compound & space group & case & lab value & method & result \\
\hline
NbGaO$_4$ & Cmmm, no. 65 & +1% (001) biaxial strain & - & DFT (PBE) & calculated E$_g$ 1.6 eV \\
MgO & - & atomically thin sheet & - & CHGNet 0.3.0 (machine-learned potential) & max. Γ phonon freq. (computed cell) 639.9 cm-1 \\
orthorhombic InS & Pnnm & - & smallest direct gap = 2.58 eV (orthorhombic, single crystal, 10 K, optical absorption) & PBE0 & calculated smallest valence-to-conduction band gap at the same k-point 2.956 eV \\
HfSi$_4$C$_5$ & R3m, no. 160 & - & - & PET-MAD-S 1.6 (machine-learned potential) & average volume per atom 11 Å³/atom \\
Ti$_4$C$_3$N & Pm-3m, no. 221 & - & - & DFT (PBEsol) & calculated E$_g$ 0.0 eV \\
Sb2S3 & - & sheet, -2% uniaxial strain in its plane, at right angles to a shortest lattice vector & - & PW91 & calculated E$_g$ 1.2 eV \\
ScYSi$_2$O$_7$ & C2, no. 5 & +3.6% biaxial strain parallel to (001), zero out-of-plane strain & - & DFT (PBEsol) & wavenumber of the lowest-lying optical phonon at the Brillouin zone centre (negative if imaginary) 114.1 cm-1; mean high-frequency relative permittivity 3.472; long-wavelength refractive index n$_∞$ averaged over polarisation directions 1.863 \\
SiC$_3$ & P-4m2, no. 115 & +3% (001) biaxial strain & - & DFT (PBEsol) & wavenumber of the lowest-lying optical phonon at the Brillouin zone centre (negative if imaginary) 466.2 cm-1; mean high-frequency relative permittivity 7.196; long-wavelength refractive index n$_∞$ averaged over polarisation directions 2.683 \\